With PBEsol+DMFT, we obtain for MgIrNiIn [F-43m] a largest persistent d-electron local moment in the paramagnet of 0.115 Bohr magnetons, a largest instantaneous d-shell magnetic moment of 0.934 Bohr magnetons and a quasiparticle mass renormalization of 1.277.

Calculations on CH₄N₂Se [Pmc2₁] with HISS yield a calculated Eg (direct) of 4.465 eV and a direction-averaged hole mass mh (harmonic mean) of 1.099 m_e.

Calculations on C₁₆H₆F₄N₂O₂ [P2₁/c] with optPBE-vdW yield a calculated Eg (direct) of 0.959 eV.

Calculations on the beryllium zinc oxide BeZnO₂ [I4̄2d] with BEEF-vdW yield an average volume per atom of 9.4 Å³ per atom.

Calculations on ordered Mg₀.₂₅Zn₀.₇₅O [Pm] (-0.75% uniaxial strain along [001]) with GGA-PBEsol yield a lattice constant a of 5.204 Å, a cell parameter along the b axis of 3.267 Å, a lattice parameter c of 5.567 Å, a theoretical density of 4.990 g/cc, an average nearest-neighbor distance ⟨dNN⟩ of 1.969 Å and a minimum first-shell distance around O of 1.959 Å.

Calculations on the Nb-Mo-Au compound Nb₂MoAu₂ [I4/mmm] with HSE06 hybrid DFT (remark: without LO-TO splitting) yield a maximum zone-center phonon frequency (no LO-TO splitting) of 260 1/cm.

Calculations on the magnesium silver tin sulfide MgAg₂SnS₄ [P4̄2m] with rSCAN yield an electron effective mass m* of 0.20 m_e.

With PBE+U, we obtain for the europium iron germanide Eu₃Fe₄Ge₄ [Immm] an enthalpy of formation of -0.18 eV per atom.

With rev-vdW-DF2, we obtain for the lead tin oxide PbSnO₃ [C2/m] (-1.5% biaxial strain in the (001) plane) an average volume per atom of 15.4 Å³ per atom. In the lab, unstrained PbSnO3 (Fd-3m) shows a volume of 15.39 Å³/atom (diffraction).

With GGA-PBEsol, we obtain for Mo₂WNi₃AlGe₂ [Pm] an enthalpy of formation of -0.14 eV per atom.

Calculations on Fr3KBr4 [Cmmm] (-1.5% uniaxial strain along [010]) with PET-MAD-S 1.6 (machine-learned potential) (remark: doubtful: it relaxed to a cell whose proportions differ from the given one's by over 8%) yield a strain energy per atom of 0.812 meV/atom and a uniaxial stress σ (positive in tension) of -0.365 GPa.

With r2SCAN meta-GGA, we obtain for the lead niobium sulfide PbNb₆S₁₆ [Amm2] a theoretical density of 3.999 g/cc, an average nearest-neighbor distance ⟨dNN⟩ of 2.379 Å, a lattice constant a of 4.731 Å, a cell parameter along the b axis of 12.81 Å, a lattice parameter c of 17.50 Å and a mean first-shell distance at the S site of 2.460 Å.

With GFN1-xTB (tight binding), we obtain for 4H-GeC (-1.5% uniaxial strain along [0001]) a direction-averaged hole mass mh (harmonic mean) of 0.515 m_e, a strain energy per atom of 2.979 meV/atom and a uniaxial stress σ (positive in tension) of -5.143 GPa.

Calculations on the Ti-Mo compound Ti₇Mo [P4/mmm] with PET-OMAD-S (machine-learned potential) yield a C44 of 11.93 GPa, a Poisson's ratio (Voigt–Reuss–Hill average) of 0.469, a longitudinal sound velocity vl (polycrystalline) of 4.587 km s⁻¹, an isotropic aggregate VS of 1.103 km s⁻¹ and a θD from the mean sound velocity of 148.2 K.

Calculations on ordered CoAl₀.₇₅Ga₀.₂₅ [P4/mmm] (at 10 GPa) with r2SCAN meta-GGA yield an average volume per atom of 10.8 Å³ per atom.

Calculations on the yttrium tantalum niobium oxide Y₂TaNbO₈ [Pnc2] (at 12 GPa) with MACE-MPA-0 (machine-learned potential) yield an average volume per atom of 12.4 Å³ per atom.

With HSE06 hybrid DFT, we obtain for the strontium zinc oxide Sr₃ZnO₄ [Pm3̄m] an enthalpy of formation of -2.27 eV per atom.

With GGA-PBEsol, we obtain for the barium molybdenum silver oxide Ba₂MoAgO₆ [C2/m] an average volume per atom of 14.1 Å³ per atom.

With r²SCAN+rVV10, we obtain for Br [C2/m] (at 4 GPa) an average volume per atom of 26.7 Å³ per atom. Experiment gives Br (Cmce) at ambient pressure a volume of 32.99 Å³/atom (170 K, diffraction).

With HSE06 hybrid DFT, we obtain for Zn6Hg2S6TeSe [Imm2] (-0.8% biaxial strain in the (001) plane) a d_max from Te to its first coordination shell of 2.596 Å and a lattice strain Δd/d0 of the (001) planes of 0.989 %.

With r2SCAN meta-GGA, we obtain for Hf6VCrMn8 [I4/mmm] (remark: doubtful) a net spin moment of 0.91 μ_B/atom.

Calculations on Ag2Li2MoO4 [C2/m] (on the lattice of Na2Li2MoO4) with GGA-PBEsol (remark: doubtful) yield a largest atomic spin magnetic moment of 0.384 Bohr magnetons.

Calculations on CO₂ [Pbcn] (at 4.5 GPa) with rVV10 yield an average volume per atom of 11.4 Å³ per atom. In the lab, CO2 (Pa-3) at ambient pressure shows a volume of 14.82 Å³/atom (150 K, diffraction).

With r²SCAN+D3(BJ), we obtain for the barium lead chloride BaPbCl [R3̄m] a theoretical density of 6.039 g/cc, an average nearest-neighbor distance ⟨dNN⟩ of 3.102 Å, a lattice constant a of 4.949 Å, a lattice parameter c of 29.55 Å and a mean Cl-site bond distance (CN = 3) of 3.095 Å.

With EAM (force field), we obtain for Fe3Pt2Ni [C2/m] a shear modulus (VRH average) of 42.60 GPa, an E_Hill of 118.1 GPa, a Poisson's ratio (Voigt–Reuss–Hill average) of 0.386, a longitudinal sound velocity vl (polycrystalline) of 4.026 km s⁻¹, an isotropic aggregate VS of 1.734 km s⁻¹ and a θD from the mean sound velocity of 254.5 K.

With r2SCAN meta-GGA, we obtain for the Ca-Au-Al compound Ca₂Au₅Al₂ [P4/mmm] an average volume per atom of 20.3 Å³ per atom.

With GGA-PBEsol, we obtain for the Ru-Ni compound Ru₄Ni₅ [I4/mmm] (on the lattice of Ru4Ir5) a C13 of 63.16 GPa, a C33 of 221.2 GPa, a C44 of 93.11 GPa, a largest atomic spin magnetic moment of 0.581 Bohr magnetons, a Poisson's ratio (Voigt–Reuss–Hill average) of 0.208 and a longitudinal sound velocity vl (polycrystalline) of 4.698 km s⁻¹.

Calculations on C₁₃H₁₀N₄O₅ [C2] (+3% biaxial strain in the (010) plane) with HISS yield an electron effective mass m* of 3.71 m_e.

Calculations on CB4Cl6O [R3m] (+4.5% shear strain between [0001] and [11-20]) with DD-RSH-CAM yield a calculated bandgap of 7.71 eV.

Calculations on pyrite-type IrO₂ (at 10 GPa) with vdW-DF-cx yield a density of states within about 0.4 eV of the Fermi energy of 0.604 states/eV per atom.

With mBJ, we obtain for Ba₂SrP₂O₈ [R3̄m] a calculated bandgap of 6.74 eV.

Calculations on WMoO6 [P3m1] with DFT-LDA (remark: doubtful: it includes the strain energy of another functional's geometry) yield an enthalpy of formation of -2.37 eV per atom.